Ge₂InLuO₇ (C2/m) was studied in MACE-MPA-0 (machine-learned potential) (remark: without LO-TO splitting), where its highest Γ-point phonon frequency equals 886 cm-1.

Within rVV10, C₂₈H₁₆N₂ (C2/c) (remark: without LO-TO splitting) is found to have a highest Γ-point phonon frequency of 3129 cm-1.

Cu2TlIn5P4S4 (I-42m) was studied in MACE-MPA-0 (machine-learned potential) (remark: without LO-TO splitting), where its highest Γ-point phonon frequency equals 314 cm-1.

AlBGa₂N₄ (Pm) was studied in MACE-MPA-0 (machine-learned potential) (remark: without LO-TO splitting), where its highest Γ-point phonon frequency equals 865 cm-1.

Within PET-OMat-S (machine-learned potential), CrNbO₃ (R-3c) (remark: without LO-TO splitting) is found to have a highest Γ-point phonon frequency of 637 cm-1.

Within PET-OMat-S (machine-learned potential), CuPt₃Sn₄Sr₂ (P-4m2) (remark: without LO-TO splitting) is found to have a highest Γ-point phonon frequency of 174 cm-1.

Within MACE-MPA-0 (machine-learned potential), C₃HfNb₃Si (R3m) (remark: without LO-TO splitting) is found to have a highest Γ-point phonon frequency of 622 cm-1.

Ag₂BaPbZn (Imm2) was studied in DFT (PBEsol) (remark: without LO-TO splitting), where its highest Γ-point phonon frequency equals 171 cm-1.

Within r2SCAN meta-GGA, Cu₇Pt₂ (Immm) (remark: without LO-TO splitting) is found to have a highest Γ-point phonon frequency of 237 cm-1.

Within DFT (PBEsol), B1 FNa (remark: without LO-TO splitting) is found to have a highest Γ-point phonon frequency of 245 cm-1. In the lab, it shows a highest zone-centre phonon of 250.5 cm⁻¹.

Within r2SCAN meta-GGA, Si3Ge5 (P-43m) (remark: without LO-TO splitting) is found to have a highest Γ-point phonon frequency of 408 cm-1.

Within MACE-MPA-0 (machine-learned potential), Au₃Co₂Cu₃ (P2/m) (remark: without LO-TO splitting) is found to have a highest Γ-point phonon frequency of 217 cm-1.

Within SevenNet-l3i5 (machine-learned potential), GaSiSnY (P4/mmm) (remark: without LO-TO splitting) is found to have a highest Γ-point phonon frequency of 246 cm-1.

Within rVV10, C₁₈H₁₀Cl₂O₂Se₂ (P2₁/c) (remark: without LO-TO splitting) is found to have a highest Γ-point phonon frequency of 3119 cm-1.

PtCo2Cu2Al5 (C2/m) was studied in MACE-MPA-0 (machine-learned potential) (remark: without LO-TO splitting), where its highest Γ-point phonon frequency equals 350 cm-1.

Within PET-OMAD-S (machine-learned potential), Al₃NbRu₄ (P4/mmm) (remark: without LO-TO splitting) is found to have a highest Γ-point phonon frequency of 351 cm-1.

Within SevenNet-l3i5 (machine-learned potential), Cl₆Li₂RbY (R-3) (remark: without LO-TO splitting) is found to have a highest Γ-point phonon frequency of 302 cm-1.

Ag₂AuCdSc₄ (R-3m) was studied in HSE06 hybrid DFT (remark: without LO-TO splitting), where its highest Γ-point phonon frequency equals 214 cm-1.

Within PET-MAD-S 1.6 (machine-learned potential), Ba₂Rh₂Zn (Immm) (remark: without LO-TO splitting) is found to have a highest Γ-point phonon frequency of 203 cm-1.

AgLiSi₂ (P-6m2) was studied in optPBE-vdW (remark: without LO-TO splitting), where its highest Γ-point phonon frequency equals 645 cm-1.

Within r2SCAN meta-GGA, wurtzite CSi (input structure: wurtzite (B4)) (remark: without LO-TO splitting) is found to have a highest Γ-point phonon frequency of 847 cm-1. In experiments on CSi (3C (zinc blende), F-43m), the highest zone-centre phonon is 797.5 cm⁻¹ (292 K, FTIR reflectance).

Co₂GaIr₂Ti₂Zn (P-4m2) was studied in DFT (PBEsol) (remark: without LO-TO splitting), where its highest Γ-point phonon frequency equals 308 cm-1.

Within DFT (PBEsol), CCoFe₂Lu (P4/mmm) (remark: without LO-TO splitting) is found to have a highest Γ-point phonon frequency of 579 cm-1.

Within EAM (force field), CoNi₂Pd₂ (I4/mmm) (remark: without LO-TO splitting) is found to have a highest Γ-point phonon frequency of 278 cm-1.